First-principles data

crystal & symmetry & case & lab value & theory & remark & result \\
\hline
PbCl2 & Fm-3m & - & PbCl2 (Pnma): bulk modulus 34 GPa (powder, high-pressure XRD equation of state) & r2SCAN meta-GGA & - & bulk modulus B0 42 GPa \\
CsPt2Au & P63/mmc & (0001) surface, another cut & - & r2SCAN meta-GGA & - & surface energy σ 0.67 J/m^2 \\
Ga2Th & P4/nmm & - & Ga2Th (I41/amd): formation enthalpy -0.5711 eV/atom (298.15 K, high-temperature gallium solution calorimetry) & GGA-PBE & - & formation energy from the elements -0.43 eV atom⁻¹ \\
Cd-doped GaSe (10^17.2 cm⁻³) grown at 900 °C with an anion share of 0.7 & - & - & - & our DFT code (r2SCAN) & - & log10 p (cm^-3) 16.89; log₁₀ solid solubility (cm⁻³) 18.47; dopant supersaturation -0.430 eV \\
GeS & P21/c & - & GeS (Pnma): smallest direct gap 1.6 eV (single crystal, room-temperature absorption) & HSE06 hybrid DFT & - & theoretical direct gap Eg^dir 1.73 eV \\
Ca(N3)2 & Fddd & - & - & HSE06 hybrid DFT & - & theoretical direct gap Eg^dir 4.76 eV \\
solid solution of 47 mol% GaAs in InAs, Mg-doped at a level of 10^18.45 cm⁻³, grown under hydrogen (10^−1 bar, 500 °C, anion share 0.2) and thermally annealed at 400 °C & - & - & - & VASP (PBEsol) & - & log10 p (cm^-3) 18.53; acceptor ionisation energy 0.0173 eV; log10 of the compensating charge density in cm⁻³ 14.13; dopant supersaturation -0.0858 eV \\
WZ AlAs & - & - & AlAs (F-43m): formation enthalpy -29 kcal/mol & HSE06+D3 & - & formation energy from the elements -0.54 eV atom⁻¹ \\
Pt7K2 & R-3m & - & - & r2SCAN meta-GGA & - & formation energy from the elements -0.16 eV atom⁻¹ \\
Nb-doped MoS2 (10^17 cm⁻³) grown at 700 °C with an anion share of 0 & - & - & - & VASP (PBEsol with hybrid band edges) & an upper limit & log10 of the compensating charge density in cm⁻³ 12 \\
AlNiTb(11-21) & P-62m & - & - & PET-MAD & - & machine learning force field (MLFF) energy of nondissociative CH4 adsorption at MLFF-relaxed geometries -0.39 eV; E_ads(dissociated CH4, adjacent fragments, MLIP//MLIP) -0.79 eV \\
Nb2Hf2In2N3 & R-3m & - & - & r2SCAN meta-GGA & - & cell volume per atom 14.9 Å3/atom \\